formula	symmetry	system	lab value	method	remark	result
BaHfN<sub>2</sub>	P4/nmm	-	-	hybrid DFT (HSE06)	doubtful	directionally averaged hole effective mass (harmonic mean) 0.830 m_e
Ir<sub>2</sub>NiSe<sub>4</sub>	C2/m	-0.8% uniaxial strain parallel to [001]	-	EV93	-	N(E) within ~0.2 eV of E<sub>F</sub> 0.761 states/eV per atom
potassium tetratitanate (K<sub>2</sub>Ti<sub>4</sub>O<sub>9</sub>)	C2/m	at 12 GPa	K2Ti4O9 (C2/m) at ambient pressure: band gap 3.54 eV (optical absorption edge)	DD-r²SCANH	-	computed lowest direct bandgap 5.962 eV
CoMn<sub>3</sub>NiPt	P4mm	-	-	AM05	-	cell volume per atom 12.5 Å³/atom
HfWTi2Si4	Pmm2	-	-	DFT (PBEsol)	-	lowest q = 0 optical phonon frequency ν<sub>opt</sub> (minus sign if imaginary) 78.39 1/cm
ZrTaW2C4	C2/m	-	-	MACE-MPA-0 (machine-learned potential)	-	lowest q = 0 optical phonon frequency ν<sub>opt</sub> (minus sign if imaginary) 57.52 1/cm
Cu<sub>3</sub>S<sub>4</sub>Sb	Amm2	Ima2-type ordering	-	DFT (PBEsol)	doubtful: a label or description may not fit the structure that was computed	N(E) within ~0.4 eV of E<sub>F</sub> 0.504 states/eV per atom; energy difference ΔE with respect to the P-43m ordered configuration 38.49 meV per atom
AgPt	R-3m	-	-	EAM (force field)	-	cell volume per atom 15.7 Å³/atom